Calculated properties

With MACE-MPA-0 (machine-learned potential), we obtain for a neutral O interstitial in Sc3Cu2Zn (P-3m1) (36-atom cell, from the pure elements) an E_form of -4.4 eV. With mBEEF, we obtain for a (110) film of MgSbSe2Br (about 11 Å thick (on the ordered crystal's own axes), with I for the outermost Br) a valence band maximum below the vacuum level of 6.2 eV. With LDA, we obtain for a (100) film of BaPt4Si4 (about 13 Å thick (on the ordered crystal's own axes), with Cu for the outermost Pt) an electronic DOS in a window of about ±0.2 eV centered on the Fermi energy of 0.277 states/eV per atom. Calculations on Sr2Ti2As2OF2 (I4/mmm, No. 139) with GGA-PBEsol yield an a of 4.004 Å and a lattice constant c of 19.33 Å. In the lab, Sr2Ti2As2OF2 (I4/mmm) shows a = 4.049 Å.